DFT results

Crystal  Space group  Case  Theory  Calculated energy band gap [eV]  experiment
(11-20)-oriented GaAlO3 surface  R3c, rhombohedral  9.7 Å thick film  HSE06@PBE  4.12  GaAlO3 (alloy, R-3c): band gap = 6.45 eV (film, XPS energy-loss onset)
Pt2Pd3  Immm, orthorhombic  -  GGA-PBEsol  0.00  -
Ge4Si3C  P3m1  (11-20) surface, 7.6 Å film  PW91  0.34  -
(11-20)-oriented CsLuS2 surface  R-3m, rhombohedral  8.1 Å thick film  GGA-PBE  2.44  -
InGaAlAs3  P3m1  (11-20) surface, 6.2 Å film  HSE06@PBE  1.03  -
V3B4  Immm  (100) surface, 7.4 Å film  GGA-PBEsol  0.00  -
CuMgZnGaS4  I-4, tetragonal  -  LAK  2.31  -
(10-10)-oriented Pb3SeTe2 surface  P-3m1, trigonal  15.5 Å thick film  HSEsol  0.91  -
(010)-oriented PdNiGeSi surface  Pmc2_1, orthorhombic  11.8 Å thick film  LDA  0.00  -
3R-InSe  -  2D form, 3-layer-thick film  LDA  0.64  InSe (rhombohedral gamma, R3m): band gap = 1.34 eV (few layers, 12 nm, photoluminescence)
(10-10)-oriented NiAg surface  R-3m, rhombohedral  5.4 Å thick film  LDA  0.00  -
Mg2CdZn3O6  C2  -  HSE  2.69  -